With DFT (PBEsol), we obtain for monoclinic tin mercury zinc sulfide SnHg2Zn3S6 (space group #5) a formation energy of -0.4 eV per atom.
With r2SCAN+D3(BJ)-ATM+SOC, we obtain for Sr2IrAl2 (space group C2/m) (on the lattice of Sr2IrGa2) a density of states within about 0.2 eV of the Fermi level of 0.609 states/eV per atom.
Calculations on tetragonal Al2GeSe (space group #122) ((001) biaxial strain, ε∥ = -2.4%, ε⊥ = 0) with hybrid DFT (HSE06) yield an electron effective mass of 0.32 electron masses.
Calculations on orthorhombic yttrium aluminum nitride YAl2N3 (space group #38) with hybrid DFT (HSE06) yield a volume of 12 Å³ per atom.
Calculations on rhombohedral CsBiSSe (space group #160) (biaxially strained by -1.6% in the (0001) plane) with DFT (PBEsol) yield an electron effective mass of 0.19 electron masses.
Calculations on triclinic C18H10F3NO6S4 (space group #2) (under an applied pressure of 3 GPa) with HSE06+D3(BJ) yield a calculated smallest direct gap of 1.751 eV.
Calculations on AgC5N6H3 (space group P21/c) (-1.2% uniaxial strain along [001]) with DFT (PBEsol) yield a volume of 11 Å³ per atom. Experiment gives unstrained AgC5N6H3 (P21/c) a volume of 10.72 Å³/atom (273 K, diffraction).
With optB86b-vdW, we obtain for tetragonal Hf2MnAu9 intermetallic (space group #123) a magnetic moment of 0.4 μB per atom.
Calculations on Hf3Ti3Ni4Zn2 (space group I4/mmm) (I4/mmm order with 78% unlike pairs) with DFT (PBEsol) yield a volume of 15 Å³ per atom.
With r2SCAN+D3(BJ), we obtain for triclinic C16H4F6P2S2 (space group #2) a lattice constant b of 6.109 Å, a lattice constant c of 16.10 Å, a density of 1.964 g/cm³ and a mean distance to the nearest neighbour of 1.338 Å.
With MACE-MPA-0 (machine-learned potential), we obtain for tetragonal CoGa2 intermetallic (space group #123) a volume of 15 Å³ per atom.
Calculations on hexagonal ZnTiO3 (under uniaxial strain of -1% in the [0001] direction) with DFT-LDA yield a calculated smallest direct gap of 3.076 eV. Experiment gives unstrained ZnTiO3 (R-3) a band gap of 3.06 eV.
With vdW-DF-cx, we obtain for orthorhombic KGeO2H (space group #63) a formation energy of -1.1 eV per atom.
With WC, we obtain for cubic Ti3Sn intermetallic (space group #221) ((001) biaxial strain, ε∥ = +1.6%, ε⊥ = 0) a mean Fermi velocity of 1.759 10⁵ m/s.
With optB88-vdW, we obtain for trigonal Zr3S2Se2Te2 (space group #156) a density of states within about 0.2 eV of the Fermi level of 0.376 states/eV per atom.
With MACE-MPA-0 (machine-learned potential), we obtain for trigonal copper rhodium fluoride CuRhF6 (space group #163) a volume of 13 Å³ per atom.
Calculations on tetragonal Ta7Mo intermetallic (space group #139) (biaxially strained by +1% in the (001) plane) with PET-OMat-S (machine-learned potential) yield a volume of 18 Å³ per atom.
With WC, we obtain for hexagonal indium tin nitride In2SnN (space group #194) a density of states within about 0.2 eV of the Fermi level of 0.449 states/eV per atom.
Calculations on tetragonal Nb3Ag intermetallic (space group #129) with PET-OMat-S (machine-learned potential) yield a lowest optical phonon at the zone centre (negative if imaginary) of 33.97 cm⁻¹.
With DFT (PBEsol), we obtain for orthorhombic zirconium aluminum phosphide Zr3AlP (space group #63) a density of states within about 0.2 eV of the Fermi level of 0.762 states/eV per atom, a shear modulus (Hill average) of 38.12 GPa, a Young's modulus (Hill average) of 102.6 GPa, a Poisson's ratio (Hill average) of 0.346, a longitudinal speed of sound in a polycrystal of 5.422 km/s and a transverse speed of sound in a polycrystal of 2.631 km/s.
Calculations on triclinic C10H10I2CdN6O2 (space group #2) with HSE06+D3(BJ) (remark: doubtful: it includes the strain energy of another functional's geometry) yield a formation energy of -0.2 eV per atom.
With rev-vdW-DF2, we obtain for hexagonal ZnGa2SiO6 (space group #187) a volume of 11 Å³ per atom.
Calculations on tetragonal MnPt4Ni5 intermetallic (space group #83) with DFT (r2SCAN) yield a density of states within about 0.2 eV of the Fermi level of 0.924 states/eV per atom, a spin polarisation near the Fermi level of -56.25 % and a largest spin moment on one atom of 3.843 μB.
Calculations on Hf3TiP4 (space group P2/c) with DFT (r2SCAN) yield a density of states within about 0.4 eV of the Fermi level of 0.485 states/eV per atom and an energy relative to the P-6m2 structure of 79.59 meV/atom.